Computed values

compound	symmetry	case	method	remark	result	experiment
InGaAlSb3	P3m1	+2.4% uniaxial strain along [11-20]	DFT (PBEsol)	-	average lateral strain -0.683 %	-
AgSr₂CBr	P4/mmm, no. 123	-	PET-OMAD-S (machine-learned potential)	-	enthalpy of formation -0.4 eV atom⁻¹	-
Ca₄SbAs	I4mm, no. 107	-	MACE-MPA-0 (machine-learned potential)	-	V/N 30 Å3/atom	-
CrVBi₂	P3̄m1, no. 164	under biaxial strain of +1.6% in the (0001) plane	WC	-	magnetization M 1.2 Bohr magnetons per atom	-
ZrSi4C5	P3m1	-	DFT (PBEsol)	-	V/N 11 Å3/atom	-
Ga₇AlP₃As₅	Cm, no. 8	uniaxial strain ∥ [001]: +3%	DFT (PBE)	-	ΔE vs. the undeformed cell 6.839 meV per atom; applied uniaxial stress (σ > 0 for tension) 3.286 GPa	-
LiCu4PAs2	P4/mmm	-	DFT (PBEsol)	-	V/N 19 Å3/atom	-
3R-tungsten disulfide	R3m, no. 160	at 3 GPa	MACE-MPA-0+D3(BJ) (machine-learned potential)	-	V/N 17 Å3/atom	WS2 (R3m) at ambient pressure: volume = 17.74 Å³/atom (diffraction)
WRu3O8	C2/m	-4.5% biaxial strain in the (010) plane, other dimensions held	DFT (PBEsol)	doubtful: the cells may differ in a second way, such as a distortion that only some of them made, so their differences needn't come from the stated change	average nearest-neighbor distance 1.896 Å; shortest center-to-vertex distance in the O coordination polyhedron 1.882 Å; maximum first-shell O–neighbour separation r_max 1.990 Å	-
Ge₂Sb₂Se₂Te₃	Cm, no. 8	uniaxial strain ∥ [100]: +1.5%	DFT (PBEsol)	-	V/N 29 Å3/atom	-
Li2MnTa3O8	R3m	-	DFT (PBE)	-	magnetization M 0.3 Bohr magnetons per atom	-
Th2Sn3Bi3	R-3m	+3% uniaxial strain along [0001]	DFT (r2SCAN)	-	cell length a 6.807 Å; c 17.31 Å; calculated density 10.38 g/cm^3; average nearest-neighbor distance 3.404 Å; shortest center-to-vertex distance in the Bi coordination polyhedron 3.404 Å; maximum first-shell Bi–neighbour separation r_max 3.490 Å	-
AgGaSeTe	Cc	-2.4% biaxial strain in the (001) plane	DFT (PBEsol)	-	cell length a 8.410 Å; b lattice parameter 8.410 Å; c 7.246 Å; calculated density 6.011 g/cm^3; average nearest-neighbor distance 2.516 Å; shortest center-to-vertex distance in the Se coordination polyhedron 2.436 Å	-
Nb4C3	R-3m	-1.5% uniaxial strain along [11-20], other dimensions held	MACE-MPA-0 (machine-learned potential)	-	ΔE vs. the undeformed cell 4.062 meV per atom; applied uniaxial stress (σ > 0 for tension) -7.006 GPa	-
Sn₂Ge₂S₇Se	P3m1, no. 156	-	rev-vdW-DF2	-	V/N 22 Å3/atom	-
rock-salt MgS	Fm-3m	+2% biaxial strain in the (001) plane	PET-OMAD-S (machine-learned potential)	-	ΔE vs. the undeformed cell 6.331 meV per atom; mean in-plane normal stress in the tension-positive convention 2.779 GPa	-
TiTaO4	Cmmm	-	DFT (PBEsol)	doubtful	highest spin moment of any atom 0.394 Bohr magnetons	-
W₂S₃Se	-	ultrathin sheet, both in-plane lattice constants changed by +2%	DFT (PBE)	-	hole effective mass (harmonic mean over directions) 1.894 m_0; ΔE vs. the undeformed cell 11.49 meV per atom; mean in-plane stress (σxx + σyy)/2 (negative in compression) 3.097 N/m	-
AlB₂P₃	P3m1, no. 156	uniaxial strain ∥ [0001]: +1%	HSE06@PBE	-	calculated direct band gap 2.246 eV	-
Li₇TaO₆	R3, no. 146	+4.5% strain along the [0001] axis, no transverse cell relaxation	HSE06@PBE	-	calculated E_gap 6.4 eV	-
c-boron phosphide	-	under biaxial strain of +1.6% in the (001) plane	GFN1-xTB (tight binding)	-	ΔE vs. the undeformed cell 6.316 meV per atom; mean in-plane normal stress in the tension-positive convention 5.163 GPa	-
W4S5Te3	Pm	at 2 GPa	PBE+D3(BJ)	-	maximum first-shell W–neighbour separation r_max 2.712 Å; relative volume change -3.412 %	-
rutile germanium dioxide	P4₂/mnm, no. 136	-	PW91	-	V/N 10 Å3/atom	volume = 9.23 Å³/atom (diffraction)
Al₂SbAs	R3m, no. 160	-2.4% equibiaxial strain in (0001), other strain components zero	DFT (PBE)	-	lowest q = 0 optical phonon frequency ν_opt (minus sign if imaginary) 55.99 cm-1	-
chalcopyrite magnesium silicon nitride	I4̄2d, no. 122	-2.25% strain along the [110] axis, no transverse cell relaxation	PET-MAD-S 1.6 (machine-learned potential)	-	ΔE vs. the undeformed cell 5.152 meV per atom; applied uniaxial stress (σ > 0 for tension) -7.128 GPa	-
FeCoNi	P3m1, no. 156	+2.4% shear deformation between [0001] and [11̄00]	DFT (PBEsol)	-	magnetization M 1.6 Bohr magnetons per atom	unstrained Fe0.333Co0.333Ni0.333 (alloy, Fm-3m): saturation moment per atom = 1.702 μB (5 K, SQUID magnetometry)
LiBGeO₄	I4̄, no. 82	+3% shear deformation between [110] and [001]	DFT (PBE)	-	calculated direct band gap 4.843 eV	-
chalcopyrite-type zinc tin phosphide	-	-	DFT (r2SCAN)	-	Debye temperature ΘD from the average sound velocity 363.5 K	Debye temperature = 352 K (chalcopyrite)
MnW₂Si	Fm3̄m, no. 225	-	DFT (PBEsol)	not the ground state; without LO-TO splitting	highest phonon wavenumber at q = 0 (without LO–TO splitting) 317 cm-1	-
BiSbO4	Cmmm	-	DFT (PBE)	-	enthalpy of formation -1.3 eV atom⁻¹	-
SrMg₂Pb	P4/mmm, no. 123	-	PET-MAD-S 1.6 (machine-learned potential)	doubtful: it relaxed to a cell whose proportions differ from the given one's by over 8%	V/N 30 Å3/atom	-
indium nitride	-	-	DFT (LDA)	doubtful	Hill shear modulus 54.77 GPa; polycrystalline Young's modulus (Hill) 146.0 GPa; elastic stiffness c11 225.8 GPa; elastic stiffness c12 118.4 GPa; elastic stiffness c13 96.84 GPa; elastic stiffness c33 237.5 GPa	C12 = 104 GPa (wurtzite, 300 K); InN (P63mc): C11 = 225 GPa (film, grazing-incidence inelastic x-ray scattering), C13 = 108 GPa (film, grazing-incidence inelastic x-ray scattering), C33 = 265 GPa (film, grazing-incidence inelastic x-ray scattering)